Simulation summary

r2SCAN+rVV10 predicts that CoGaNbS4 (space group P-4m2) (remark: the magnetic order is undecided) has a largest atomic moment of 0.70 μB, a magnetisation of 0.04 T, a size of the spin polarisation at Fermi level of 65 % and a lead of parallel spins over the best other order of 0.0 meV per magnetic atom.
r2SCAN+rVV10 gives CuHfSnO5 (space group P21) a volume of 11.7 Å³/atom.
r2SCAN+rVV10 gives the (40-1) surface of C5H5N3S3 (space group C2/c) a surface energy of 0.16 J/m2.
r2SCAN gives a (20-1)-oriented surface of Mg2NbN3 (space group C2/c) an ionization energy of 5.03 eV.
r2SCAN predicts that MoNiSi (space group Pnma) has a net moment of 0.00 μB/atom.
r2SCAN gives Ga5TiO4 (space group C2/m) a volume of 14.5 Å³/atom.
r2SCAN predicts that the (210) surface of CrGa (space group Pnma) has a work function of 4.37 eV.
r2SCAN gives LaGaAl (space group P6/mmm) a net moment of 0.00 μB/atom.
r2SCAN+rVV10 predicts that LiBr (space group P63/mmc) has a theoretical band gap of 5.89 eV. In the lab, LiBr (rock salt, Fm-3m) shows a band gap of 7.6 eV (mostly low-temperature values).
r2SCAN predicts that AgHf2O3(BO3) (space group P21/m) has a theoretical least direct gap of 2.73 eV.
r2SCAN predicts that Li2Y2FeS5 (space group I4/mmm) has a density of 3.38 g/cm³, an energy above competing phases of 194 meV/atom, a cohesive energy of 4.70 eV/atom and a states at Fermi level of 0.10 per eV per atom.
r2SCAN+U predicts that Mn2CrO6 (space group P42/mnm) has a largest atomic moment of 2.56 μB, a magnetisation of 0.00 T and a lead of parallel spins over the best other order of -16 meV per magnetic atom.
r2SCAN predicts that SrReO3 (space group Pnma) has a largest atomic moment of 1.18 μB, a magnetisation of 0.00 T and a lead of parallel spins over the best other order of -422 meV per magnetic atom.
r2SCAN+U+rVV10 predicts that AgMnSbO4F2 (space group P21/c) has a volume of 12.1 Å³/atom.
r2SCAN gives rhodium orthovanadate (space group I41md) a volume of 10.1 Å³/atom.
r2SCAN+rVV10 predicts that Au2SnO4 (space group P2/m) has a volume of 17.4 Å³/atom.
r2SCAN gives ZrTiWMn3 (space group P63mc) a largest atomic moment of 2.73 μB, a magnetisation of 0.00 T and a size of the spin polarisation at Fermi level of 0.00 %.
HSE06 predicts that SiB2CS2 (space group P3m1) has a theoretical least direct gap of 3.72 eV.
r2SCAN+U predicts that copper(I) ferrite (space group P3m1) has a net moment of 0.00 μB/atom. In the lab, CuFeO2 (delafossite, rhombohedral, R-3m) shows a saturation moment per atom of 1.25 μB (powder, in a saturating field, 8 K, pulsed-field magnetization).
r2SCAN gives SrMg3In (space group Pnma) a net moment of 0.00 μB/atom.
r2SCAN+U predicts that Cu2Co3O5 (space group P3m1) has a volume of 10.2 Å³/atom.
r2SCAN+rVV10 predicts that low clinoferrosilite (iron(II) metasilicate) has a theoretical least direct gap of 1.01 eV.
r2SCAN predicts that TiInC (space group Pmmn) has a density of 6.28 g/cm³, a cohesive energy of 5.53 eV/atom and a states at Fermi level of 0.24 per eV per atom.
r2SCAN predicts that NbGa4 (space group Im-3m) has a shear modulus of 36 GPa and a Young's modulus of 93 GPa.